Computed values

Zn2Ga3AlO8 (space group R-3m) by MACE-MPA-0 (machine-learned potential) -> stiffness matrix element C44 68.29 GPa, ν_VRH 0.303, longitudinal wave speed c_L in a polycrystal 6.999 km/s, transverse elastic wave velocity in the polycrystal 3.722 km/s, Debye characteristic temperature from elastic data 564.4 K
LaAgLi (space group P-6m2) by vdW-DF -> frequency of the lowest Γ-point optical mode (negative values denote imaginary frequencies) 89.85 cm^-1
ordered Hf0.75Zr0.25O2 (space group P-42m) by HSE06@PBE -> calculated energy gap 6.4 eV
Cd2Zn3S3Se2 (space group R3m), +1.6% biaxial strain in the (0001) plane by LDA -> harmonic average of the effective mass of holes over crystal directions 0.282 m0, strain energy E_s 4.008 meV atom⁻¹, mean in-plane stress σ_∥ (positive = tensile) 1.934 GPa
Pb2MgS3 (space group P-3m1) by PBE -> D_calc 6.204 g/cm^3, mean nearest-neighbour distance 2.854 angstrom, lattice parameter a 4.041 angstrom, c-axis lattice parameter 20.25 angstrom, Mg-site bond length averaged over the 6 nearest neighbours 2.724 angstrom
inverse trirutile Cr2TeO6 by MACE-MPA-0 (machine-learned potential) (remark: not the ground state) -> cell volume per atom 11 Å³ per atom; vs experimental value: volume 10.35 Å³/atom (diffraction)
ordered Na0.5Li0.5S (space group P6_3/mmc) by LDA (remark: without LO-TO splitting) -> maximum zone-center phonon frequency (no LO-TO splitting) 399 cm^-1
ordered Sn0.375Ge0.375Si0.25 (space group P3m1) by HSE06 (remark: doubtful: the k-points may have missed a band edge, or a crossing of bands) -> calculated smallest direct gap 0.560 eV
In3P2As (space group I-4m2) by LDA -> calculated smallest direct gap 0.262 eV
CaCdSSe (space group Pmm2) by revPBE -> calculated smallest direct gap 1.874 eV
NbW3 (space group Cmmm) by PW91 -> D(E) averaged from about 0.2 eV below to about 0.2 eV above E_F 0.418 states/eV per atom
Ag2Al3 (space group P-3m1), uniaxial strain ∥ [0001]: -4.5%, transverse dimensions constant by r2SCAN -> calculated energy gap 0.0 eV
PbSnSTe (space group R3m) by B3PW91 (remark: doubtful: the step to a band edge, which was taken from another method's bands, may not hold here) -> calculated energy gap 1.0 eV
InGa3Sb3As (space group P3m1) by r2SCAN -> Voigt–Reuss–Hill shear modulus 30.36 GPa, polycrystalline Young's modulus (Hill) 76.58 GPa, stiffness matrix element C11 95.08 GPa, stiffness matrix element C12 36.38 GPa, stiffness matrix element C13 24.28 GPa, stiffness matrix element C33 121.3 GPa
NdCrB4 (space group Pbam) by PBE -> lattice parameter a 6.041 angstrom, b lattice parameter 11.68 angstrom, c-axis lattice parameter 3.546 angstrom
demicheleite-(Br) (BiSBr) by CHGNet 0.3.0+D3(BJ) (machine-learned potential) (remark: doubtful: it relaxed to a cell whose proportions differ from the given one's by over 8%) -> frequency of the lowest Γ-point optical mode (negative values denote imaginary frequencies) 25.32 cm^-1
KLaTi2O6 (space group Fm-3m) by PBE -> electron effective mass 0.59 m0
Si3GeN4SeO (space group P1), ε_biax = -0.75% in the (100) plane by PBE0@PBE -> calculated energy gap 5.7 eV
HgCuAs (space group P4/nmm), at 6 GPa by r2SCAN -> D(E) averaged from about 0.2 eV below to about 0.2 eV above E_F 0.303 states/eV per atom
Ta2O5 (space group C2/m), under uniaxial strain of -1.6% in the [010] direction by PBEsol -> lattice parameter a 8.704 angstrom, b lattice parameter 6.618 angstrom, c-axis lattice parameter 5.983 angstrom, D_calc 5.762 g/cm^3, mean nearest-neighbour distance 1.879 angstrom, shortest O–X distance (X in the first shell) 1.861 angstrom; vs experimental value: unstrained Ta2O5 (phase not stated): density 8.2 g/cm³ (given as specific gravity)
YAlO3 (space group R-3) by SevenNet-0 (machine-learned potential) -> frequency of the lowest Γ-point optical mode (negative values denote imaginary frequencies) 168.0 cm^-1
ScBN2 (space group Cm), ε_biax = +1% in the (001) plane by PBE -> distance from B to its farthest first-shell neighbor 1.693 angstrom, lattice strain Δd/d_0 of the (001) planes -0.810 %
ordered Zr0.5Hf0.5N (space group Pmmn) by WC -> D(E) averaged from about 0.2 eV below to about 0.2 eV above E_F 0.313 states/eV per atom
B2NP (space group Cmm2) by PET-OMAD-S+D3(BJ) (machine-learned potential) (remark: without LO-TO splitting) -> maximum zone-center phonon frequency (no LO-TO splitting) 1216 cm^-1
Ga3V3N8 (space group P-6), under uniaxial strain of -1.6% in the [11-20] direction by r2SCAN -> strain energy E_s 1.247 meV atom⁻¹, stress along the uniaxial loading direction (positive for tension) -1.893 GPa
CuCo2Te4 (space group Fd-3m) by MACE-MPA-0 (machine-learned potential) -> formation energy -0.2 eV atom⁻¹
A-type La2O3, under uniaxial strain of +1% in the [1-100] direction by PBE (remark: doubtful) -> harmonic average of the effective mass of holes over crystal directions 1.595 m0
Li2TaNbS6 (space group R3) by PBE -> cell volume per atom 19 Å³ per atom
Bi2Te3, sheet by r2SCAN -> mean nearest-neighbour distance 2.979 angstrom, vertical height h between the lowest and highest atoms 6.577 angstrom, lattice parameter a 4.391 angstrom, b lattice parameter 11.02 angstrom, first-shell ⟨d⟩ at the Te site 3.042 angstrom
TiSiO4 (space group F-43m), at 2 GPa by r2SCAN -> calculated smallest direct gap 5.089 eV
InS, 2D slab by LDA -> mean nearest-neighbour distance 2.501 angstrom, vertical height h between the lowest and highest atoms 3.093 angstrom, lattice parameter a 3.838 angstrom, b lattice parameter 10.85 angstrom, S-site bond length averaged over the 3 nearest neighbours 2.519 angstrom
HfSnSi2O8 (space group I-4m2) by HSE06@PBE -> calculated energy gap 4.8 eV